DFT results

| formula | space group | system | experimental value | method | result |
|---|---|---|---|---|---|
| orthorhombic As1 Ga1 In1 Sb1 | Pmm2 | under an applied pressure of 4.5 GPa | - | PBE | lattice parameter a 4.239 angstrom; unit-cell parameter b 4.277 angstrom; cell parameter along the c axis 6.058 angstrom; mass density 5.764 g/cm3; average nearest-neighbour interatomic distance 2.554 angstrom; minimum distance from Ga to its nearest neighbors 2.498 angstrom |
| orthorhombic Hf1 O6 Pb2 Sn1 | Pmm2 | +2% isotropic strain within the (010) plane | - | r²SCAN | lattice parameter a 4.198 angstrom; unit-cell parameter b 5.708 angstrom; cell parameter along the c axis 5.986 angstrom; mass density 9.349 g/cm3; average nearest-neighbour interatomic distance 2.116 angstrom; minimum distance from Hf to its nearest neighbors 2.019 angstrom |
| trigonal Ga2 In2 S1 Se3 | P3m1 | -2% isotropic strain within the (0001) plane | - | PBE+D3(BJ) | lattice parameter a 3.777 angstrom; cell parameter along the c axis 16.42 angstrom; mass density 5.223 g/cm3; average nearest-neighbour interatomic distance 2.520 angstrom; minimum distance from S to its nearest neighbors 2.406 angstrom; maximum first-shell S–neighbour separation r_max 2.406 angstrom |
| trigonal S2 Se1 Sn3 | P-3m1 | under uniaxial strain of +0.5% in the [11-20] direction | - | PBEsol | lattice parameter a 4.114 angstrom; cell parameter along the c axis 10.04 angstrom; mass density 5.618 g/cm3; average nearest-neighbour interatomic distance 2.892 angstrom; minimum distance from S to its nearest neighbors 2.878 angstrom; maximum first-shell S–neighbour separation r_max 2.884 angstrom |
| monoclinic Mo1 Nb1 Si8 W2 | P2/m | - | - | LDA | lattice parameter a 6.405 angstrom; unit-cell parameter b 3.200 angstrom; cell parameter along the c axis 8.507 angstrom; mass density 8.029 g/cm3; average nearest-neighbour interatomic distance 2.602 angstrom; angle β between the conventional lattice vectors a and c 112.1 deg |
| rutile TiO2 | - | - | a = 4.592, c = 2.959 Å (rutile), density = 4.25 g/cm³ (rutile, from X-ray cell) | PBE | lattice parameter a 4.645 angstrom; cell parameter along the c axis 2.965 angstrom; mass density 4.146 g/cm3; average nearest-neighbour interatomic distance 1.959 angstrom |
| monoclinic Ir1 Mo4 Nb2 Pt1 | Pm | - | - | LDA | lattice parameter a 4.979 angstrom; unit-cell parameter b 4.966 angstrom; cell parameter along the c axis 4.991 angstrom; mass density 12.88 g/cm3; average nearest-neighbour interatomic distance 2.537 angstrom; angle β between the conventional lattice vectors a and c 90.28 deg |
| W2Al | P42/mnm | - | - | PBE | lattice parameter a 9.601 angstrom; cell parameter along the c axis 5.014 angstrom; mass density 14.18 g/cm3; average nearest-neighbour interatomic distance 2.567 angstrom; minimum distance from W to its nearest neighbors 2.492 angstrom; maximum first-shell W–neighbour separation r_max 3.165 angstrom |
| TiSi2-type TiGe2 | - | - | a = 8.611, b = 5.031, c = 8.789 Å (powder XRD, on the paper's own axes), density = 6.69 g/cm³ (TiSi2 type, X-ray) | r²SCAN | lattice parameter a 5.030 angstrom; unit-cell parameter b 8.615 angstrom; cell parameter along the c axis 8.759 angstrom; mass density 6.759 g/cm3; average nearest-neighbour interatomic distance 2.623 angstrom; shortest interatomic distance involving Ti 2.623 angstrom |
| monoclinic Se4 Sn1 W1 | P2/m | under an applied pressure of 1 GPa | - | rev-vdW-DF2 | lattice parameter a 5.698 angstrom; unit-cell parameter b 3.565 angstrom; cell parameter along the c axis 6.909 angstrom; mass density 7.330 g/cm3; average nearest-neighbour interatomic distance 2.575 angstrom; minimum distance from Sn to its nearest neighbors 2.790 angstrom |
| orthorhombic Ba2 Ni1 P3 Sr1 | Cmce | - | - | PBE | lattice parameter a 19.02 angstrom; unit-cell parameter b 6.502 angstrom; cell parameter along the c axis 12.72 angstrom |
| MgCdZnTe3 | P3m1 | -0.5% biaxial strain in the (0001) plane | - | PBE | lattice parameter a 4.521 angstrom; cell parameter along the c axis 11.24 angstrom; mass density 4.883 g/cm3; average nearest-neighbour interatomic distance 2.755 angstrom; minimum distance from Mg to its nearest neighbors 2.789 angstrom; maximum first-shell Mg–neighbour separation r_max 2.813 angstrom |
| Zr5CN4 | R-3m | - | - | PBE | lattice parameter a 3.271 angstrom; cell parameter along the c axis 39.95 angstrom; mass density 7.055 g/cm3; average nearest-neighbour interatomic distance 2.300 angstrom |
| rhombohedral Al1 Ga2 In1 O6 | R3 | under uniaxial strain of +1% in the [0001] direction | - | PBEsol | lattice parameter a 5.078 angstrom; cell parameter along the c axis 13.61 angstrom; mass density 6.183 g/cm3; average nearest-neighbour interatomic distance 1.936 angstrom; minimum distance from O to its nearest neighbors 1.901 angstrom; maximum first-shell O–neighbour separation r_max 2.272 angstrom |
| tetragonal O6 Ru1 Sr2 Zr1 | P4/mmm | under an applied pressure of 2 GPa | - | PBE | lattice parameter a 4.064 angstrom; cell parameter along the c axis 8.102 angstrom; mass density 5.752 g/cm3; average nearest-neighbour interatomic distance 2.168 angstrom; minimum distance from Zr to its nearest neighbors 2.032 angstrom; maximum first-shell Zr–neighbour separation r_max 2.083 angstrom |
| layered LiNiO2 | R-3m | -1.6% isotropic strain within the (0001) plane | unstrained LiNiO2 (O3 layered, rhombohedral, R-3m): a = 2.887, c = 14.227 Å; unstrained LiNiO2 (layered, R-3m): density = 4.7 g/cm³ | PBEsol | lattice parameter a 2.812 angstrom; cell parameter along the c axis 14.15 angstrom; mass density 5.019 g/cm3; average nearest-neighbour interatomic distance 1.972 angstrom; minimum distance from Ni to its nearest neighbors 1.936 angstrom; maximum first-shell Ni–neighbour separation r_max 1.936 angstrom |